With GGA-PBEsol, we obtain for 8H-SZn (space group P6₃mc) (-4.5% (0001) biaxial strain, out-of-plane dimension fixed) a lowest optical phonon frequency at Γ (imaginary shown as negative) of 29.19 1/cm, an average high-frequency dielectric constant of 6.096, a polarization-averaged long-wavelength refractive index of 2.469 and a n_e − n_o of 0.060. In experiments on unstrained SZn (phase not stated), the refractive index is 2.26 (at 3000 nm). In experiments on unstrained SZn (wurtzite, P63mc), the size of the birefringence is 0.004 (single crystal, at 1400 nm). In experiments on unstrained SZn (zincblende, F-43m), the electronic permittivity is 5.07.

Calculations on cuprite-type Ag₂O (uniaxial [110] strain of +1.5%, laterally clamped) with GGA-PBE (remark: doubtful: so small a gap may close between the k-points) yield a calculated energy band gap of 0.03 eV. As measured, unstrained Ag2O (Pn-3m) has a band gap of 1.2 eV (approximate value).

With GGA-PBEsol, we obtain for anti-PbCl2-type Cs₂Se (relaxed from Pnma) an enthalpy of formation of -1.09 eV per atom.

Calculations on BaCo₂F₈ (space group I4/mmm) with r2SCAN meta-GGA yield a largest local magnetic moment (spin contribution) of 3.150 Bohr magnetons.

With GGA-PBE, we obtain for La2Ni5Ga5 (space group Amm2) an a of 5.209 angstrom, a lattice parameter b of 9.702 angstrom and a lattice parameter c of 8.050 angstrom.

With r2SCAN meta-GGA, we obtain for Au a density of states within about 0.2 eV of the Fermi energy of 0.271 states/eV per atom, a mean magnitude of the group velocity on the Fermi surface of 14.23 10⁵ m/s, a polycrystalline shear modulus in the Voigt-Reuss-Hill approximation of 18.44 GPa, a Young's modulus (Voigt–Reuss–Hill average) of 53.20 GPa, an elastic constant C11 of 169.7 GPa and an elastic constant C12 of 147.8 GPa. Experimentally, it has a shear modulus of 27 GPa (fcc), a Young's modulus of 79 GPa, a C11 of 192.3 GPa (single crystal, 300 K, adiabatic) and a C12 of 162 GPa (fcc).

Calculations on open-framework Si (Si24) (space group Cmcm) with HSE06 hybrid DFT yield a calculated energy band gap of 1.09 eV. In the lab, it shows a band gap of 1.3 eV (orthorhombic o-Si24 (CAS zeolite type), quasidirect, approximate).

With PET-OMat-S (machine-learned potential), we obtain for Pd₃RuSi₈ (space group C2/m) (under 4.5 GPa) a mean atomic volume of 15.4 Å³ per atom.

Calculations on Ga4Al2SbPAs4 (space group C2) (+1% biaxial strain in the (001) plane) with GGA-PBEsol yield an a of 5.770 angstrom, a lattice parameter b of 17.25 angstrom, a lattice parameter c of 5.660 angstrom, a ρ_calc of 4.630 g/cc, a mean NN distance of 2.454 angstrom and a minimum first-shell distance around Ga of 2.411 angstrom.

With PBE+D3, we obtain for As₃GaIn₂ (space group Imm2) (+2% biaxial strain parallel to (001)) a strain energy per atom of 4.975 meV per atom and a mean in-plane stress σ_∥ (positive = tensile) of 1.447 GPa.

With PBE0@PBE, we obtain for CGe₂O₂ (space group I-4m2) (+1% (001) biaxial strain, out-of-plane dimension fixed) a calculated energy band gap of 3.41 eV.

With GGA-PBEsol, we obtain for In₂O₃ (space group R-3) (shear strain of +3.6% between the [0001] and [11-20] directions) (remark: doubtful) a hole effective mass m_h* harmonically averaged over directions of 1.879 m_e.